At the GGA-PBEsol level, intermetallic VAg3 (Pm-3m) shows a mean density of states in a window of roughly ±0.2 eV centred on E_F of 0.701 states/eV per atom, a ⟨v_F⟩ of 3.585 10⁵ m/s, a spin polarization near the Fermi level of 30.65 % and a largest local spin magnetic moment μ_spin of 2.587 μB. At the r²SCAN level, Mn2AlB2 MAB phase (Cmmm) (+2.4% biaxial strain in the (001) plane, other dimensions held) shows an average nearest-neighbour interatomic distance of 2.030 Å, a shortest bond length from B to its first coordination sphere of 1.767 Å and a largest B–ligand distance in the first coordination shell of 1.767 Å. At the r²SCAN+rVV10 level, W2Ba4SO7 (C2/m) shows a mean atomic volume of 17 Å^3/atom. At the HSE12s level, intermetallic Ti5Ru3 (Im-3m) shows a second-order elastic constant C44 of 86.90 GPa, a largest local spin magnetic moment μ_spin of 1.482 μB, a Hill-averaged Poisson ratio of 0.283, a polycrystalline longitudinal sound velocity of 6.756 km/s, a polycrystalline shear wave velocity of 3.716 km/s and an elastic Debye temperature θ_D of 502.3 K. In experiments on Sn3Gd (Pm-3m), the volume is 25.46 Å³/atom (diffraction). At the MACE-MPA-0 (machine-learned potential) level, AuCu3-type Sn3Gd (remark: not the ground state) shows a mean atomic volume of 26 Å^3/atom. At the LDA level, half-Heusler PtTiGe (F-43m) shows an average electron effective mass of 0.53 m0. At the HSE level, intermetallic CoAgCuAl5 (P3m1) shows a computed energy gap of 0.0 eV. At the AM05 level, intermetallic Hf3In2 (R-3m) shows a mean density of states in a window of roughly ±0.2 eV centred on E_F of 0.962 states/eV per atom.